First-principles data

Calculations on zircon-type ZrSiO4 (+1% biaxial strain in the (100) plane) with GGA-PBEsol yield an atomic volume of 11 A^3/atom. In the lab, unstrained ZrSiO4 (I41/amd) shows a volume of 10.99 Å³/atom (diffraction).
With GGA-PBE, we obtain for InGaScAlO6 (Cm) a minimum first-shell distance around O of 1.825 angstrom and a longest center-to-vertex distance in the O coordination polyhedron of 2.226 angstrom.
Calculations on zinc germanium nitride (#187) with r²SCAN (remark: doubtful) yield a N(E) within ~0.2 eV of E_F of 0.314 states/eV per atom.
Calculations on PbSnSb2 (#160) with GGA-PBE yield an atomic volume of 32 A^3/atom.
With GGA-PBE, we obtain for Nb6HgSn (#200) an atomic volume of 19 A^3/atom.
With GGA-PBEsol, we obtain for Mn2CoNiSb2 (R3m) a magnetic moment per atom of 1.2 μ_B/atom.
With r²SCAN+D3(BJ), we obtain for sodium metasilicate (#36) a calculated direct band gap of 4.973 eV.
Calculations on RuFe (R-3m) with GGA-PBEsol (remark: not the ground state) yield a magnetic moment per atom of 1.0 μ_B/atom.
Calculations on BaHfPBi (#160) with GGA-PBE yield a calculated band gap E_g of 0.0 eV.
With MACE-MPA-0 (machine-learned potential), we obtain for MgIn3 (#221) an atomic volume of 25 A^3/atom.
Calculations on YTaCu2Si4 (#99) with GGA-PBEsol yield an a-axis length of 3.632 angstrom, a cell length c of 9.370 angstrom, a density of 6.842 g/cc and a mean nearest-neighbor separation of 2.511 angstrom.
Calculations on FeSi-type ruthenium monosilicide (#198) with HSE (remark: doubtful: the step to a band edge, which was taken from another method's bands, may not hold here) yield a calculated band gap E_g of 0.7 eV. Experiment gives it a band gap of 0.31 eV (activated resistivity).